Computed values

Co2 Si2 Ta1 Ti1 (Pmn21, #31); MACE-MPA-0 (machine-learned potential); E_form -0.79 eV per atom
NaYO2 (R-3m), (11-20) surface, 3.4 Å film; DFT (PBE); conduction band minimum below the vacuum level 1.72 eV
Cu3 K1 S2 (C2/m, #12); TPSS; theoretical largest eigenvalue gap in the neighborhood of the Fermi level 0.609 eV; theoretical electronic gap between occupied and empty levels 0.609 eV [experiment: band gap 1.46 eV (powder, UV-vis absorption)]
ordered ZnS0.8Se0.2 (I-4, #82), mercury replacing zinc (next to 4 S), 1 out of 15; DFT (PBE); theoretical largest eigenvalue gap in the neighborhood of the Fermi level 1.562 eV; theoretical electronic gap between occupied and empty levels 1.562 eV
clinoenstatite-type MgGeO3; PBE0@PBE; theoretical bandgap 5.28 eV [experiment: MgGeO3 (Pbca): optical gap 5.68 eV (polycrystal, 295 K, diffuse reflectance)]
ordered ZrSnS1.5Se2.5 (P1, #1), neutral tin monovacancy (next to 1 S and 5 Se), 24-atom supercell; HSEsol (remark: doubtful: the step to a band edge, which was taken from another method's bands, may not hold here); theoretical electronic gap between occupied and empty levels 0.000 eV
ordered Ge0.5Si2.5N4 (Pm, #6); DFT (PBE); E_form -0.87 eV per atom
Al1 Sb1, (110) surface, film thickness 17.4 Å; RPBE+D3; VBM depth below vacuum 4.76 eV [experiment: ionisation energy 5.22 eV ((110) face)]